First-principles data

We ran r²SCAN on BaSr6Pd (I4/m) and found that its V/N is 49.0 Å^3/atom.
We ran PET-OMat, harmonic (on a structure that the potential relaxed and DFT didn't) on orthorhombic YCrO3 (element: Cr) and found that its lowest zone-center optical phonon frequency (MLIP, imaginary shown as negative) is 107 cm⁻¹, its ω_max(Γ) (MLIP, no LO-TO splitting) is 645 cm⁻¹, its lowest vibrational wavenumber among modes that double the unit cell (machine-learned force field, negative when imaginary) is 81 cm⁻¹, its MLIP minimum phonon frequency ω_min (negative if imaginary, otherwise 0) is 0 cm⁻¹, its highest phonon wavenumber calculated with a machine-learning force field is 672 cm⁻¹ and its ⟨ω_ph⟩ (ML potential) is 353 cm⁻¹.
We ran r²SCAN on LuIrBe (P63/mmc) and found that its E_f is -0.74 eV/atom.
When Tl2HfO2F2 (P-3m1) is calculated with HSE, the computed band-gap energy is 2.62 eV.
When ZrTiN2Cl2 (Pmm2) is calculated with DD-r2SCANH with spin-orbit coupling, the DD-r²SCANH direct–fundamental gap difference E_g,dir − E_g is 0.00 eV.
When Rb3Fe2Cl9 (P-3m1) is calculated with r2SCAN+U, the E_f is -1.61 eV/atom.
When Tl2BaTa2O7 (I4/mmm) is calculated with r2SCAN+rVV10, the computed band-gap energy is 2.16 eV.
When RbBH4 (Fm-3m) is calculated with r2SCAN+rVV10, the V/N is 14.0 Å^3/atom.
When EuSb2O4I (P4/mmm) is calculated with r²SCAN (remark: the magnetic order is undecided), the maximum local moment m_max is 6.06 μB, the spontaneous magnetization is 0.00 T, the abs(P(E_F)) is 0.0 % and the energetic preference for ferromagnetism over the lowest-lying alternative ordering is -2 meV per magnetic atom.
We ran r²SCAN on HgCo2O4 (Fd-3m) and found that its density is 8.53 g/cm^3, its energy relative to competing phases is 39 meV atom⁻¹ and its atomisation energy per atom is 4.06 eV/atom.
We ran r2SCAN+rVV10 on SrN (C2/m) (spin polarization neglected) and found that its V/N is 21.1 Å^3/atom.
We ran r²SCAN on KCrTe2 (P-3m1) and found that its computed band-gap energy is 0.65 eV.
When ZnCo2S4 (Fd-3m) is calculated with GGA-PBE, the magnetization M is 0.00 μ_B/atom.
In the lab, HfNBr (Pmmn) shows a volume of 21.12 Å³/atom (diffraction). When beta-HfNBr is calculated with r2SCAN+rVV10, the V/N is 18.3 Å^3/atom.
When ScCo3B (Pm-3m) is calculated with GGA-PBE, the density is 6.73 g/cm^3, the energy relative to competing phases is 43 meV atom⁻¹, the atomisation energy per atom is 5.48 eV/atom and the density of states at the Fermi level is 0.38 per eV per atom.
We ran r²SCAN on Fe3GeTe (P-6m2) and found that its density is 7.61 g/cm^3, its energy relative to competing phases is 153 meV atom⁻¹, its atomisation energy per atom is 3.97 eV/atom and its density of states at the Fermi level is 0.48 per eV per atom.